Benchmark for C40 TaSi2 (P6222)

### Band gap
| source | value | notes |
|---|---|---|
| r2SCAN+SOC | 0.00 eV | calculated |
| GGA-PBEsol | 0.00 eV | calculated |
| r²SCAN | 0.00 eV | calculated |
| optB86b-vdW | 0.00 eV | calculated |
| r2SCAN+rVV10 | 0.00 eV | calculated |
| RPBE | 0.00 eV | calculated |
| PW91 | 0.00 eV | calculated |
| vdW-DF-cx | 0.00 eV | calculated |
| revTPSS | 0.00 eV | calculated |
| LDA (VWN) | 0.00 eV | calculated |
| BLYP | 0.00 eV | calculated |
| GGA-PBE | 0.00 eV | calculated |
| DFT-LDA | 0.00 eV | calculated |
| optB88-vdW | 0.00 eV | calculated |
| expt. | 0 eV | a metal, no gap |

### Density
| source | value | notes |
|---|---|---|
| GGA-PBEsol | 9.165 g/cm³ | calculated |
| DFT-LDA | 9.273 g/cm³ | calculated |
| r2SCAN+rVV10 | 9.16 g/cm³ | calculated |
| r²SCAN | 9.11 g/cm³ | calculated |
| GGA-PBE | 8.948 g/cm³ | calculated |
| expt. | 9.2 g/cm³ | - |
| expt. | 9.14 g/cm³ | given as specific gravity |
| expt. | 9.08 g/cm³ | - |
| expt. | 9.1 g/cm³ | C40 |

### Lattice constant c
| source | value | notes |
|---|---|---|
| GGA-PBEsol | 6.555 Å | calculated |
| DFT-LDA | 6.517 Å | calculated |
| r²SCAN | 6.555 Å | calculated |
| GGA-PBE | 6.595 Å | calculated |
| expt. | 6.565 Å | hexagonal |